First-principles data

When SrGa2Se4 (strontium selenogallate) [Cccm] is calculated with DFT (r2SCAN), the V/N is 27 A^3/atom.

When MnPt8Ga7Sn8 [F-43m] is calculated with DFT (r2SCAN), the maximum atomic magnetic moment μ_max is 4.19 Bohr magnetons, the net magnetization is 0.00 T, the absolute value of the spin polarization at E_F is 0.00 % and the E(lowest non-FM order) − E(FM) is -5 meV per magnetic atom.

When a LaPd3Pt2(111) slab [Cmmm] is calculated with DFT (r2SCAN), the E_surf is 1.6 J m⁻².

When a Li8Ag5 gamma-brass(411) slab is calculated with DFT (r2SCAN), the E_surf is 0.7 J m⁻².

We ran DFT (r2SCAN) on Nb3BeC [Cmcm] and found that its bulk elastic modulus is 208 GPa.

We ran DFT (r2SCAN) on ScMnPt2 [Pmmm] and found that its modulus of elasticity in shear is 52 GPa and its E is 140 GPa.

We ran DFT (LDA) on a Ti6C5(10-1) slab [C2/m] and found that its E_surf is 2.3 J m⁻².

We ran DFT (r2SCAN) on a CrCo6Ga5(010) slab [Cmmm] and found that its E_ads(H) from r2SCAN is -0.33 eV, its E_ads(S) from r2SCAN is -1.38 eV and its E_ads(H) − E_ads(S) (r2SCAN) is 1.05 eV.

When TaRu5Si4 [R-3m] is calculated with DFT (r2SCAN), the ΔH_f is -0.6 eV per atom.

We ran DFT (r2SCAN) on a Zr6Cu7Zn16(311) slab [Fm-3m] and found that its E_surf is 1.8 J m⁻².

We ran hybrid DFT (HSE06) on CsCl-type YAg and found that its K_HSE06 is 67 GPa, its shear modulus (HSE06) is 30 GPa and its E (HSE06) is 78 GPa. Measurements on it find a bulk modulus of 70.1 GPa (single crystal, from measured single-crystal elastic constants).

When Ni3Ir [I4/mmm] is calculated with DFT (r2SCAN), the density is 13.19 g/cc, the decomposition energy ΔE_d (compound minus competing phases) is 24 meV atom⁻¹, the crystal binding energy relative to isolated atoms is 5.26 eV per atom and the total density of states (TDOS) at E_F is 1.12 per eV per atom.

We ran DFT (r2SCAN) on ScHfN2 [P63/mmc] and found that its V/N is 11 A^3/atom.

When a Fe atom occupying a Ge lattice site (Fe_Ge) in alpha-germanium nitride is calculated with the study of a defect (r2SCAN, against HSE06's band edges), the defect formation energy at mid-gap under the most favorable growth conditions is 1.71 eV.

When a Tb2Pt9Ge3(110) slab [C2/c] is calculated with DFT (r2SCAN), the E_surf is 1.4 J m⁻².

When ilmenite-type MgMnO3 is calculated with HSE06, on the structure from r2SCAN+U, of the electrons alone, at long wavelengths, the refractive index is 2.229 and the birefringence magnitude is 0.328.

When Ba2Si5N8 [Pmn21] is calculated with G₀W₀@r2SCAN, the calculated smallest vertical QP gap minus fundamental QP gap (G₀W₀ without e–h interaction) is 0.00 eV.

We ran an independent-particle absorption spectrum (r2SCAN, shifted to HSE06's gap) on Hg3Cd8SnS12 [P1] (gap: HSE06, wavelength: 589, thickness: 500) and found that its calculated energy of the absorption threshold above the fundamental gap is 0.39 eV, its RI at 589 nm is 2.60 and its optical anisotropy Δn (589 nm) is 0.216.

When CaSbO3 [R3] is calculated with DFT (r2SCAN), the ΔH_f is -2.2 eV per atom.

When LiSb3O4I2 [Amm2] is calculated with a fit to the RPA's screening (on r2SCAN's bands), the screening wave vector is 1.26 Å⁻¹.

We ran r2SCAN+rVV10 on Y5Hf3N8 [R-3m] and found that its density is 8.60 g/cc, its decomposition energy ΔE_d (compound minus competing phases) is 7 meV atom⁻¹, its crystal binding energy relative to isolated atoms is 7.06 eV per atom and its total density of states (TDOS) at E_F is 0.20 per eV per atom.

We ran BEEF-vdW, on RPBE's structures on a PrMgRh(101) slab [Pnma] (slab: large) and found that its ΔE_ads of H* (DFT, BEEF-vdW) is -0.55 eV.

We ran r2SCAN+rVV10 on interstitial B in Hg2BeTe3 [Cmc21] and found that its volume change on inserting one B atom is 16.9 Å^3 and its M_tot(host cell + one B atom) − M_tot(host cell) is 1 Bohr magnetons.

We ran G0W0 with spin-orbit coupling on Mg3Nb6O11 [P-3m1] and found that its calculated E_gap is 1.2 eV.